Simulation summary

According to HSE06, ordered InP0.4As0.6 (space group I-4m2) ((110) plane strained biaxially by -0.8%) has a calculated smallest direct gap of 0.787 eV, an energy relative to the unstrained cell of 1.013 meV/atom and a mean in-plane stress, positive in tension of -0.724 GPa. When InP0.4As0.6 (alloy, F-43m) is measured, the band gap is 0.79 eV (film, 77 K, photoluminescence). According to r²SCAN+rVV10, W2Mo2SSe7 (space group P3m1) (+0.5% biaxial strain in the (0001) plane) has a calculated smallest direct gap of 0.742 eV. At the HISS level, silicon monotelluride (SiTe) (space group C2) shows a calculated smallest direct gap of 1.327 eV. According to HSE06, In4BAs3Sb2 (space group Cm) (+2% biaxial strain in the (001) plane) has a calculated smallest direct gap of 0.168 eV. At the optB88-vdW+SOC level, double perovskite Ba2ZnMoO6 shows a calculated smallest direct gap of 2.431 eV. At the N12-SX level, Ga4Al2As3Sb3 (space group P3m1) ((0001) plane strained biaxially by +3%) shows a calculated smallest direct gap of 0.267 eV. At the SOGGA level, Li2Y2SiS6 (space group Cc) shows a calculated smallest direct gap of 2.313 eV. According to GW (G0W0@r²SCAN), KGaBr6 (space group P1) has a calculated smallest direct gap of 5.094 eV. At the N12 level, CSi5 (space group R32) (-0.5% biaxial strain in the (0001) plane) (remark: doubtful: the gap is so narrow that the bands may be crossed or inverted) shows a calculated smallest direct gap of 0.799 eV. At the LDA level, Bi2TeSeS (space group C2/m) (remark: doubtful: the gap is so narrow that the bands may be crossed or inverted) shows a calculated smallest direct gap of 0.099 eV. At the HSE06+D3(BJ) level, C8H8N2O2 (space group C2/c) (at 1.5 GPa) shows a calculated smallest direct gap of 3.638 eV and a hole mass (harmonic mean over directions) of 3.111 m_e. According to r2SCAN, La3CuZrS7 (space group P63) has a calculated smallest direct gap of 2.204 eV. At the HSE06 level, AuRhS2 (space group P2/c) (using the AuCoS2 cell parameters) shows a calculated smallest direct gap of 0.464 eV. At the GW (G0W0@PBE) level, HfSiO4 (space group F-43m) (+1.2% uniaxial strain along [110]) shows a calculated smallest direct gap of 7.040 eV. At the GLLB-SC level, InAl7As7P (space group Cm) (at 8 GPa) shows a calculated smallest direct gap of 2.186 eV. According to HSE06, P4Ta2O11 (space group P-1) has a calculated smallest direct gap of 3.361 eV. At the SCAN level, CsPbBr3 (space group P4/mbm) shows a calculated smallest direct gap of 2.123 eV. According to HSE06, Cu2SO3 (space group P21/c) has a calculated smallest direct gap of 3.412 eV and a median energy of the optical transitions of 8.432 eV. According to r²SCANh, gallium sesquisulfide (Ga2S3) (space group Cm) (+1.6% uniaxial deformation along [001]) has a calculated smallest direct gap of 2.563 eV. Experimentally, unstrained Ga2S3 (Cc) has a band gap of 3.2 eV. At the HSE06 level, Ba3Mg2Cu2Bi4 (space group P-3m1) ((0001) plane strained biaxially by -1%) shows a calculated smallest direct gap of 0.550 eV. According to B1WC, TiSn3S7Se (space group R3m) (+1% uniaxial deformation along [0001]) has a calculated smallest direct gap of 1.465 eV. According to DD-RSH-CAM, ordered MgSe0.125Te0.875 (space group Fmm2) (+1.5% biaxial (100) strain at constant perpendicular cell length) has a calculated smallest direct gap of 3.346 eV. At the HSE12s level, Tl2SiS3 (space group C2/m) shows a calculated smallest direct gap of 2.789 eV. Measurements on Tl2SiS3 (P-1) find a band gap of 2.6 eV. According to mTASK, Rb2Sb2OSe3 (space group P1) has a calculated smallest direct gap of 3.288 eV. At the HSE06+D3(BJ) level, SiSeS (space group P-4m2) shows a calculated smallest direct gap of 1.840 eV. According to mBEEF, C16H11ClO (space group P1) has a calculated smallest direct gap of 2.456 eV. According to HSE06, Zn3CdGa2N2O4 (space group P1) (-1.5% uniaxial strain along [100]) has a calculated smallest direct gap of 2.213 eV. At the HLE17 level, NaAlAg2Cl6 (space group R3) (at a pressure of 6 GPa) shows a calculated smallest direct gap of 4.886 eV. According to PBE0, rock-salt yttrium mononitride (-1% uniaxial deformation along [001]) has a calculated smallest direct gap of 2.178 eV. When unstrained YN (Fm-3m) is measured, the smallest direct gap is 1.45 eV (powder, optical absorption edge). According to HSE06, NaHgSe (space group C2/m) (+2% uniaxial deformation along [001]) has a calculated smallest direct gap of 2.012 eV and a hole mass (harmonic mean over directions) of 0.483 m_e. At the HSEsol level, naquite (iron monosilicide) ((110) plane strained biaxially by -1.5%) shows a calculated smallest direct gap of 1.430 eV and a median energy of the optical transitions of 3.733 eV. Experimentally, unstrained FeSi (cubic FeSi (B20), P213) has a smallest direct gap of 0.07 eV (single crystal, 7 K, spectroscopic ellipsometry). According to HSE06, Lu2SSe2 (space group Immm) (+2% uniaxial deformation along [001]) has a calculated smallest direct gap of 2.288 eV.